Sn₂RuTaO₆ in Fm3̄m by r2SCAN -> total magnetic moment per atom 0.10 μB/atom
NaMnZrF7 in Cmcm by r2SCAN -> total magnetic moment per atom 0.50 μB/atom
WVO₄ in Cmmm, antiferromagnetic order between adjacent (110) planes by HSE06 -> total magnetic moment per atom 0.00 μB/atom
Cr₂SbO₅ in I4₁/amd by r2SCAN -> total magnetic moment per atom 0.85 μB/atom
TiFe₅Co₆ in P2/m, +1.5% [001]/[010] shear strain by LDA -> total magnetic moment per atom 1.75 μB/atom
FeNi₄S₈ in R3̄m by LDA -> total magnetic moment per atom 0.16 μB/atom
CdCuO₂ in R3m, uniaxial strain ∥ [0001]: +1%, transverse dimensions constant by optB86b-vdW -> total magnetic moment per atom 0.00 μB/atom
Zr₆RhCo₆In₁₆ in Fm3̄m by PBE -> total magnetic moment per atom 0.00 μB/atom
FeZnTe₂ in P4̄m2, under biaxial strain of +1.2% in the (001) plane by rev-vdW-DF2 -> total magnetic moment per atom 0.00 μB/atom
Fe₂Tc₂O₇ in I4₁/amd by r2SCAN -> total magnetic moment per atom 0.00 μB/atom
Mn₂AlTaO₆ in Fm3̄m by PBEsol (remark: not the ground state) -> total magnetic moment per atom 1.00 μB/atom
RuMn₃O₈ in Pm by PBEsol (remark: not the ground state; doubtful) -> total magnetic moment per atom 0.59 μB/atom
V₉Mn₃B₈ in P2/m by PBE -> total magnetic moment per atom 0.00 μB/atom
ScAu2FeO4 in C2/m, -1% biaxial strain in the (001) plane by vdW-DF-cx -> total magnetic moment per atom 0.00 μB/atom
AlMoCo₆ in P6̄m2, under biaxial strain of -1.6% in the (112̄0) plane by PBE -> total magnetic moment per atom 0.59 μB/atom
MnSiO₄ in Cmmm, under biaxial strain of +0.5% in the (001) plane by PBE -> total magnetic moment per atom 0.00 μB/atom
MnFePt₂ in I4̄m2 by PBE (remark: not the ground state) -> total magnetic moment per atom 1.83 μB/atom
MnZn₃ in Pm3̄m by r2SCAN (remark: not the ground state) -> total magnetic moment per atom 0.82 μB/atom
PVSe₄ in P6̄m2 by PBE+D3(BJ) -> total magnetic moment per atom 0.16 μB/atom
CoNi6Cu in P4/mmm, +0.8% uniaxial strain along [001] by optB88-vdW -> total magnetic moment per atom 0.61 μB/atom
FePtNi₂ in Pmm2 by RPBE -> total magnetic moment per atom 1.21 μB/atom
Cu₂NiSe₃ in P6̄m2, at 1.5 GPa by HSE06 (remark: doubtful) -> total magnetic moment per atom 0.25 μB/atom
antiperovskite Co3SnC in Pm-3m, +1.2% biaxial strain in the (001) plane by LDA -> total magnetic moment per atom 0.19 μB/atom
Cu₂VOF₄ in Cmcm by PBE+U -> total magnetic moment per atom 0.12 μB/atom
Mn₂CoNiGe₂ in P6̄m2, under biaxial strain of -1.5% in the (0001) plane by PBEsol -> total magnetic moment per atom 0.87 μB/atom
TiVO₄ in I4₁md by r2SCAN -> total magnetic moment per atom 0.17 μB/atom
stannite Cu₂MnSnSe₄ in I4̄2m, +1.8% [001]/[100] shear strain by r2SCAN -> total magnetic moment per atom 0.61 μB/atom
MnFeCo₄Ni₂ in P3m1, (0001) plane strained biaxially by +2%, remaining dimensions unchanged by LDA -> total magnetic moment per atom 1.02 μB/atom
FeCoPtNi in Pmmm, +2% uniaxial strain along [010], other dimensions held by LDA -> total magnetic moment per atom 1.35 μB/atom; vs expt.: unstrained Fe0.25Co0.25Ni0.25Pt0.25 (alloy, Fm-3m): saturation moment per atom 1.464 μB (magnetization isotherm at 50 K)
MoFePtNi in P4mm by WC -> total magnetic moment per atom 0.83 μB/atom
L12 MnPt₃ in Pm3̄m by PBE -> total magnetic moment per atom 1.04 μB/atom; vs expt.: saturation moment per atom 1.01 μB
TiReSe₄ in P6̄m2 by PBEsol -> total magnetic moment per atom 0.00 μB/atom